NaTl2MoF6 (Fm-3m): calculated and measured properties

Volume
- measured: 16.17 Å³/atom (diffraction)
- calculated, PET-OMat-S (machine-learned potential): 17.11 Å³/atom
- calculated, r²SCANh: 15.87 Å³/atom
- calculated, MS1: 16.34 Å³/atom
- calculated, HISS: 16.3 Å³/atom
- calculated, MACE-MPA-0 (machine-learned potential): 17.62 Å³/atom
- calculated, PBEsol: 15.77 Å³/atom
- calculated, SevenNet-0 (machine-learned potential): 17.28 Å³/atom
- calculated, r²SCAN: 15.91 Å³/atom
- calculated, PBE: 16.92 Å³/atom
- calculated, r²SCAN+rVV10: 15.53 Å³/atom
- calculated, r²SCAN+U: 15.99 Å³/atom
- calculated, HSE06: 16.53 Å³/atom

Lattice constant a
- measured: 8.65 Å (elpasolite, powder diffraction)
- calculated, PBEsol: 8.584 Å
- calculated, HSE06: 8.711 Å
- calculated, r²SCAN: 8.601 Å

Density
- measured: 6.45 g/cm³ (elpasolite, powder)
- calculated, r²SCAN+U: 6.67 g/cm³
- calculated, PBE: 6.3 g/cm³
- calculated, r²SCANh: 6.71 g/cm³
- calculated, r²SCAN: 6.7 g/cm³
- calculated, HSE06: 6.447 g/cm³